Calculations on TiCoPtAl in I-4m2 with RPA@r²SCAN yield an energy of formation of -0.76 eV per atom.
With LDA, we obtain for Cu2Au3Sb in Cmmm a density of states within about 0.2 eV of the Fermi level of 0.307 states/eV per atom.
Calculations on La3Au3Bi2AsH3 in R3 with PET-MAD-S 1.6 (machine-learned potential) yield a bulk modulus of 59 GPa.
Calculations on B2 RuAl in Pm-3m (+0.8% biaxial strain in the (110) plane) with r²SCAN yield a density of 7.934 g/cm³, a mean distance to the nearest neighbour of 2.580 Å, a shortest distance from Ru to its first shell of neighbours of 2.580 Å, a longest distance from Ru to its first shell of neighbours of 2.603 Å and a strain normal to the (110) plane of -0.547 %. In experiments on unstrained RuAl (B2, Pm-3m), the density is 7.95 g/cm³.
With r²SCAN, we obtain for Ta2W2Co in I4/mmm (remark: not the ground state) a net moment of 0.35 μB per atom.
Calculations on Hf2Mn3Fe in R-3m with OFR2 (remark: doubtful: it includes the strain energy of another functional's geometry) yield an energy of formation of -0.28 eV per atom.
Calculations on Zr4Ti4CuAg3 in Cm ((010) in-plane biaxial strain of -1.5%) with r²SCAN yield a volume of 18.5 Å³ per atom.
With DD-r²SCANH, we obtain for COSe in R3m a calculated smallest direct gap of 7.560 eV.
Calculations on CI4 in Cmc21 with HSE06+D3 yield a calculated smallest direct gap of 2.632 eV.
Calculations on Pt in Fm-3m with MACE-MPA-0 (machine-learned potential) yield a volume of 15.7 Å³ per atom. In experiments on it, the volume is 15.09 Å³/atom (diffraction).
With HSE, we obtain for Sn8S4SeTe3 in C2/m (-1% uniaxial strain along [001]) a calculated band gap of 0.00 eV.
Calculations on Ga4AlAs5 in I-4 with GGA-PBEsol yield a mean electron mass of 0.04 electron masses.
Calculations on LaIr3B in Pm-3m with PET-OMat-S (machine-learned potential) yield a volume of 16.0 Å³ per atom.
With mBJ, we obtain for CdTiO3 in Pnma (remark: doubtful) a mean electron mass of 1.11 electron masses.
With PBEsol+DMFT, we obtain for PdPtCu2O4 in P2/m ([001] axis strained uniaxially by -2%) a largest lasting moment of a d shell in the paramagnet of 0.509 μB, a largest instantaneous moment of a d shell of 0.977 μB and a mass enhancement of the quasiparticles of 2.012.
With r²SCAN+rVV10, we obtain for Pb3CdS2Se2 in R3m (biaxially strained by -2.25% in the (11-20) plane, cell otherwise fixed) (remark: doubtful) a mean electron mass of 0.24 electron masses.
With PET-MAD-S 1.6 (machine-learned potential), we obtain for Sc4AgZn2Al in C2/m (R-3m configuration) a volume of 19.2 Å³ per atom.
With DSH, we obtain for TlAgMnSnBr6 in R3 a net moment of 0.50 μB per atom.
Calculations on Co2AgCu2 in R-3m with r²SCAN yield a density of states within about 0.2 eV of the Fermi level of 0.576 states/eV per atom, a spin polarisation near the Fermi level of -56.01 % and a largest spin moment on one atom of 1.927 μB.
With GGA-PBEsol, we obtain for Ga3AlPAs3 in P3m1 (+2% biaxial strain in the (10-10) plane) a hole mass (harmonic mean over directions) of 0.124 m_e, an energy relative to the unstrained cell of 8.123 meV/atom and a mean in-plane stress, positive in tension of 2.970 GPa.
Calculations on Cu4LiAl in C2/m with r²SCAN yield a volume of 12.0 Å³ per atom.
With r²SCAN, we obtain for UCd2O5 in C2/c (biaxially strained by +3% in the (001) plane, cell otherwise fixed) (remark: doubtful: two programs disagree under PBEsol) a shortest distance from Cd to its first shell of neighbours of 2.229 Å and a longest distance from Cd to its first shell of neighbours of 2.523 Å.
Calculations on TaNb2Co2Al7 in Cm ([010] axis strained uniaxially by +1.5%) with MS2 yield a density of states within about 0.4 eV of the Fermi level of 0.624 states/eV per atom.
With PET-OMAD-S (machine-learned potential), we obtain for CdGaPTe in R3m an elastic constant C44 of 20.12 GPa, a Poisson's ratio (Hill average) of 0.314, a longitudinal speed of sound in a polycrystal of 3.957 km/s, a transverse speed of sound in a polycrystal of 2.061 km/s and an elastic Debye temperature of 231.0 K.
Calculations on In6P4AsSb in P3m1 ((0001) in-plane biaxial strain of -2%) with rMS-RPBEl yield an energy relative to the unstrained cell of 8.891 meV/atom and a mean in-plane stress, positive in tension of -2.490 GPa.
Calculations on NbPt3 in Pmmn with PET-OMAD-S (machine-learned potential) yield a volume of 15.4 Å³ per atom. In experiments on NbPt3 (P21/m), the volume is 15.35 Å³/atom (diffraction).
With LAK, we obtain for Cd6HfO8 in Fm-3m (pressurized to 2 GPa) a calculated smallest direct gap of 1.016 eV.
With SevenNet-l3i5 (machine-learned potential), we obtain for Ni8AuInSn2 in P3m1 (pressurized to 4 GPa) a volume of 13.5 Å³ per atom.
Calculations on Th4N2Sb2SO in C222 with r²SCAN yield an energy of formation of -1.99 eV per atom.
Calculations on NbV2Si in Ama2 (+0.5% biaxial strain in the (100) plane) with GGA-PBEsol yield a volume of 13.9 Å³ per atom.
Calculations on Ta2Se5 in Pmmn with PET-MAD-S 1.6+D3(BJ) (machine-learned potential) yield a volume of 32.1 Å³ per atom.
With GGA-PBEsol, we obtain for IrAgCu2Ga4 in P3m1 an energy of formation of -0.15 eV per atom.